Computed values

IrSnF6 (space group R-3, #148) by SevenNet-l3i5 (machine-learned potential) => formation energy -1.85 eV/atom
SiSe2 (space group Ibam, #72), at p = 6 GPa by HSE06+D3 => lattice parameter along the a axis 5.548 Å, unit-cell parameter b 8.572 Å, cell parameter along the c axis 5.665 Å, mass per unit volume 4.586 g cm⁻³, mean nearest-neighbour (NN) spacing 2.252 Å, minimum distance from Si to its nearest neighbors 2.252 Å [expt.: SiSe2 (Ibam): a = 5.998 Å (structure determination, on the paper's own axes); SiSe2 (Ibam) at ambient pressure: density = 3.65 g/cm³]
CuSnO2 (space group P21/m, #11) by r²SCAN+D3(BJ) (remark: doubtful: it includes the strain energy of another functional's geometry) => formation energy -1.02 eV/atom
KCaTa2O6 (space group Cmmm) by r2SCAN meta-GGA => formation energy -3.05 eV/atom